DFT results

formula, symmetry, observed, functional, result
delta′-LiAl3, No. 221, "a = 4.01 Å (δ' (L1_2), precipitate in Al-Li alloys)", DFT-PBEsol, a 4.001 Å; crystallographic density Dx 2.278 g/cm³; average distance from each atom to its closest neighbor 2.829 Å
delafossite AgInO2, R-3m, "smallest direct gap = 3.0 eV (3-layer polytype, powder, diffuse reflectance)", DFT-PBEsol, computed Eg (direct) 1.026 eV
rhombohedral KInS2, No. 166, KInS2 (C2/c): volume = 27.91 Å³/atom (diffraction), DFT-PBE, volume per atom 24.8 Å^3/atom
cubic Cs3KCl4, No. 221, -, DFT-PBEsol, crystallographic density Dx 3.079 g/cm³; average distance from each atom to its closest neighbor 3.394 Å; a 6.787 Å; mean nearest-neighbour (NN) distance of potassium for a coordination number of 6 3.394 Å; mean nearest-neighbour (NN) distance of cesium for a coordination number of 6 3.394 Å